Computed values

Sn2CGe (space group P3m1) by DFT (PBEsol) → formation energy 0.68 eV/atom
TaNbN2 (space group P4/mmm) by PET-MAD-S 1.6 (machine-learned potential) → shear modulus (Hill average) 74.41 GPa, Young's modulus (Hill average) 204.4 GPa, elastic constant C11 373.0 GPa, elastic constant C12 320.9 GPa, elastic constant C13 110.6 GPa, elastic constant C33 588.7 GPa
rock-salt PbTe by DFT (PBE) (remark: without LO-TO splitting) → highest zone-center phonon frequency 27 cm-1; vs experimental value: highest zone-centre phonon 31.7 cm⁻¹ (a transverse optical mode, at 300 K)
InBSb$_{2}$ (space group No. 115) by PET-MAD-S 1.6 (machine-learned potential) (remark: without LO-TO splitting) → highest zone-center phonon frequency 509 cm-1
Mg$_{3}$SeTe$_{2}$ (space group No. 156) by r2SCAN meta-GGA → hole mass (harmonic mean over directions) 0.616 m_e
Ga6P5As (space group Pmm2), +0.8% biaxial strain in the (100) plane by DFT (PBE) → calculated smallest direct gap 1.098 eV
TiSSe, sheet, -1.5% uniaxial strain in its plane, at right angles to a shortest lattice vector by GFN1-xTB (tight binding) → energy relative to the unstrained cell 1.175 meV/atom, uniaxial stress, positive in tension -0.620 N/m
Ag$_{2}$Se (space group No. 63), Pnma symmetry before optimization by DFT-LDA → bulk modulus 36 GPa
TlAuCs$_{2}$I$_{6}$ (space group No. 123), external pressure of 4 GPa by r2SCAN meta-GGA → lattice constant a 5.764 Å, lattice constant c 11.38 Å, density 6.274 g/cm³, mean distance to the nearest neighbour 3.057 Å, shortest distance from Au to its first shell of neighbours 2.735 Å, longest distance from Au to its first shell of neighbours 2.735 Å
SnS (space group No. 62) by r2SCAN meta-GGA (remark: doubtful: it relaxed to a cell whose proportions differ from the given one's by over 8%) → calculated band gap 1.14 eV; vs experimental value: band gap 1.1 eV (herzenbergite, indirect)
PdMn (space group Pm-3m), on the lattice of HgMn by DFT (PBE) → density of states within about 0.4 eV of the Fermi level 0.599 states/eV per atom, largest spin moment on one atom 3.960 μB; vs experimental value: unstrained PdMn (CuAuI type, P4/mmm): ordered moment 4.4 μB (for Mn, 298 K, neutron diffraction)
L12 MnNi3 (space group Pm-3m) by LDA (VWN) → density of states within about 0.2 eV of the Fermi level 1.263 states/eV per atom, spin polarisation near the Fermi level 11.66 %, largest spin moment on one atom 3.007 μB; vs experimental value: ordered moment 3.18 μB (Cu3Au type, ordered, for Mn, 298 K, neutron diffraction)
2H-GaSb by PET-OMAD-S (machine-learned potential) → lowest optical phonon at the zone centre (negative if imaginary) 40.07 cm⁻¹
SnSiO4 (space group P2) by DFT (PBEsol) → formation energy -2.13 eV/atom
1T-HfS$_{2}$, under +0.75% shear between [1$\bar{1}$00] and [0001] by PBE+D3(BJ) → calculated smallest direct gap 1.786 eV
monoclinic ordered MgS0.25Se0.25Te0.5 (space group Pm), at 1.5 GPa by MACE-MPA-0 (machine-learned potential) → volume 28.6 Å³/atom
Ga$_{3}$NSb$_{2}$ (space group No. 71) by DFT-LDA (remark: doubtful: it includes the strain energy of another functional's geometry) → formation energy -0.02 eV/atom
HgCd$_{3}$Se$_{3}$Te (space group No. 156) by r2SCAN meta-GGA → volume 30.6 Å³/atom
ordered Ge$_{0.25}$Si$_{0.75}$ (space group No. 42), +2% (100) biaxial strain by GFN1-xTB (tight binding) → volume 24.4 Å³/atom
PbGeO$_{3}$ (space group No. 63) by PBE+D3(BJ) → hole mass (harmonic mean over directions) 1.211 m_e, shear modulus (Hill average) 64.70 GPa, Young's modulus (Hill average) 162.1 GPa, Poisson's ratio (Hill average) 0.253
WNb$_{3}$C$_{2}$ (space group No. 8) by DFT (PBE) → density of states within about 0.2 eV of the Fermi level 0.392 states/eV per atom
BiGaNi$_{2}$ (space group No. 26), uniaxially strained by +2.4% along [001], zero transverse strain by DFT (PBEsol) → density of states within about 0.2 eV of the Fermi level 0.371 states/eV per atom, energy relative to the unstrained cell 3.234 meV/atom, uniaxial stress, positive in tension 2.828 GPa
SiC (space group No. 166) by PBE+D4 → shear modulus (Hill average) 170.8 GPa, Young's modulus (Hill average) 398.1 GPa, elastic constant C11 477.8 GPa, elastic constant C12 72.43 GPa, elastic constant C13 42.26 GPa; vs experimental value: SiC (6H, P63mc): Young's modulus 450 GPa (approximate value); SiC (phase not stated): shear modulus 169 GPa (296 K, listed among synthetic fibers)
infinite-layer CuCaO$_{2}$, +1.2% (001) biaxial strain by PW91 → volume 12.2 Å³/atom